First-principles data

Q: What does G0W0@r²SCAN give for β-GaSe in P63/mmc?
A: The least direct gap by G0W0 from r2SCAN is 2.21 eV and the excess of the least direct gap over the band gap by G0W0 from r2SCAN is 0.00 eV.
Measurements on it find a smallest direct gap of 1.97 eV (powder, diffuse reflectance).

Q: What does DFT (PBE) give for NaSn2IrS6 in C2/m?
A: The density is 4.29 g/cm³ and the cohesive energy is 3.93 eV/atom.

Q: What does DFT (PBE) give for ZrAs in Pnma?
A: The density is 7.12 g/cm³, the energy above competing phases is 232 meV/atom, the cohesive energy is 5.52 eV/atom and the states at Fermi level is 0.60 per eV per atom.

Q: What does HSE06 hybrid DFT give for Ba2PbTiO6 in Amm2?
A: The volume is 14.5 Å³/atom.

Task: estimate the DFT (PBE) result for LuCu5S4 in P-1 (no spin).
Answer: density 6.09 g/cm³ and cohesive energy 3.99 eV/atom
In the lab, LuCu5S4 (hexagonal Cu5RTe4 type) shows a density of 5.77 g/cm³ (direct density measurement).

Task: estimate the r2SCAN meta-GGA result for InI in Fm-3m.
Answer: density 4.73 g/cm³ and cohesive energy 2.33 eV/atom
When InI (Cmcm) is measured, the density is 5310 kg/m³ and the cohesive energy is 2.35 eV per atom.

Q: What does r2SCAN meta-GGA give for LaCuSe2 in P21/c?
A: The energy to give off solid Se is 0.61 eV per Se atom and the mass that the first step gives off as Se is 11.0 %.

Q: What does r2SCAN meta-GGA give for Ta4NiSi in P4/mcc?
A: The volume is 15.8 Å³/atom.

Task: estimate the r²SCAN+D4 result for C5N3Cl3 in Cmcm.
Answer: net moment 0.00 μB/atom

Q: What does r2SCAN meta-GGA give for Hf3Ni3Bi4 in I-43d?
A: The computed least direct gap is 0.86 eV.

Task: estimate the DFT (PBE) result for NaBF4 in Cc.
Answer: density 1.36 g/cm³, energy above competing phases 26 meV/atom and cohesive energy 4.92 eV/atom
In the lab, NaBF4 (phase not stated) shows a density of 2.47 g/cm³ (298 K, orthorhombic crystals).

Task: estimate the derived from the RPA on formation and cohesion (on PBEsol's orbitals) result for NaTl-type LiIn.
Answer: formation energy per Li atom by the RPA -0.58 eV

Task: estimate the the learned potential PET-MAD, at its own relaxed structure and not DFT's result for BiPt3Se5 in P31m.
Answer: volume, as a learned potential alone relaxes it 22.47 Å³ per atom, formation energy, as a learned potential alone relaxes it -0.464 eV per atom and energy above rivals, as a learned potential alone relaxes it -25 meV per atom

Task: estimate the r²SCAN+U result for VSiF6 in P-31c.
Answer: volume 11.0 Å³/atom

Task: estimate the r²SCANh result for Zn3MoN4 in I-42m.
Answer: volume 12.0 Å³/atom
Experimentally, Zn3MoN4 (Pmn21) has a volume of 12.33 Å³/atom (295 K, diffraction).

Q: What does r2SCAN meta-GGA give for YIrSi in P-6m2?
A: The energy of formation is -1.03 eV/atom.

Task: estimate the r2SCAN meta-GGA result for CoRuSb4 in C2/m.
Answer: energy of formation -0.18 eV/atom

Task: estimate the HSEsol result for In2IBr in Amm2.
Answer: computed least direct gap 1.48 eV, density 5.41 g/cm³ and energy above competing phases 13 meV/atom

Task: estimate the r2SCAN meta-GGA result for Ca5IrCd4 in P-1.
Answer: density 5.01 g/cm³, energy above competing phases 42 meV/atom, cohesive energy 2.53 eV/atom and states at Fermi level 0.66 per eV per atom

Task: estimate the r2SCAN meta-GGA result for Cs3GeF5 in Pm.
Answer: volume 24.4 Å³/atom

Task: estimate the DFT (PBE) result for MnInO3 in P6_3/mmc.
Answer: bulk modulus 167 GPa

Task: estimate the r2SCAN meta-GGA result for PaNpF9 in P422.
Answer: volume 12.2 Å³/atom

Task: estimate the r2SCAN meta-GGA result for MgMn4S8 in R-3m.
Answer: density 3.32 g/cm³, energy above competing phases 32 meV/atom, cohesive energy 3.88 eV/atom and states at Fermi level 0.23 per eV per atom

Q: What does r²SCANh give for HfONH in Pnma?
A: The computed least direct gap is 4.36 eV, the computed band gap with spin-orbit coupling is 4.20 eV and the density is 9.31 g/cm³.